{"formula": "GeSi12C", "sg": "R3m", "case": "In substituting for Ge, 1 in 4", "xc": "GGA-PBEsol", "substitutional energy [eV]": 1.39}
{"formula": "tetragonal K2MnI5", "sg": "I4mm", "case": "(100) slab, 8.3 Å thick layer", "xc": "PBEsol+DMFT", "largest paramagnetic-state d-shell local moment at long times [μB]": 4.377, "max. instantaneous d moment [μB]": 4.452}
{"formula": "rhombohedral MgPb4S2Se3", "sg": "R3m", "case": "(11-20) slab, 8.3 Å thick layer", "xc": "HISS+SOC", "remark": "doubtful: the cells may differ in a second way, such as a distortion that only some of them made, so their differences needn't come from the stated change", "VBM depth below vacuum [eV]": 5.43}
{"formula": "cubic Mn3BeSe4", "sg": "P-43m", "xc": "r²SCAN", "remark": "not the ground state", "E_f [eV/atom]": -0.87}
{"formula": "In3Ga5N8", "sg": "Cm", "case": "neutral N vacancy (site 4 of 6), 32-atom cell, from the pure elements", "xc": "WC", "remark": "doubtful: it includes the strain energy of another functional's geometry", "formation energy E_f [eV]": 2.56}
{"formula": "tetragonal Y4GeSnSe2", "sg": "I-4m2", "xc": "r²SCAN", "lattice parameter a [angstrom]": 5.929, "cell length c [angstrom]": 11.90}
{"formula": "TiCoPtCu", "sg": "Pmmm", "case": "Zn substituting for Pt, 1 in 8", "xc": "PBEsol+DMFT", "largest paramagnetic-state d-shell local moment at long times [μB]": 0.125, "max. instantaneous d moment [μB]": 1.613}
{"formula": "AsP", "sg": "P3m1", "case": "neutral P vacancy, 36-atom cell, As-rich", "xc": "SCAN+rVV10", "remark": "doubtful: it includes the strain energy of another functional's geometry", "formation energy E_f [eV]": 1.71}
{"formula": "tetragonal Zr4O4TeS3", "sg": "I4mm", "xc": "MACE-MPA-0+D3(BJ) (machine-learned potential)", "cell volume per atom [Å³/atom]": 16.2}
{"formula": "orthorhombic MgYPd", "sg": "Pnma", "case": "(001) slab, 12.8 Å thick layer", "xc": "GGA-PBEsol", "density of states N(E) averaged over approximately EF ± 0.2 eV [states/eV per atom]": 0.803}
{"formula": "HgZnC4N4Se4", "sg": "I-4", "xc": "r²SCAN", "lattice parameter a [angstrom]": 11.30, "cell length c [angstrom]": 4.880, "observed": "a = 11.272, c = 4.698 Å (single crystal, 293 K, single-crystal X-ray diffraction)"}
{"formula": "trigonal Sn2Ge2SSe7", "sg": "P3m1", "xc": "r2SCAN+D3(BJ)", "lattice parameter a [angstrom]": 3.692, "cell length c [angstrom]": 24.51}
{"formula": "orthorhombic Sr2Cu3O5", "sg": "Cmmm", "xc": "MACE-MPA-0 (machine-learned potential)", "E_f [eV/atom]": -1.62}
{"formula": "monoclinic K2HgTe2", "sg": "C2/m", "case": "(010) slab, 14.1 Å thick layer", "xc": "r²SCAN", "EA [eV]": 2.82}
{"formula": "tetragonal SrAu2Zn2", "sg": "P4/nmm", "case": "(100) slab, 4.5 Å thick layer", "xc": "GAM", "work function φ [eV]": 3.44}
{"formula": "orthorhombic BaTeS3", "sg": "Pnma", "case": "(001) slab, 5.5 Å thick layer", "xc": "SG4", "remark": "doubtful: it includes the strain energy of another functional's geometry", "surface formation energy [J/m2]": 0.23}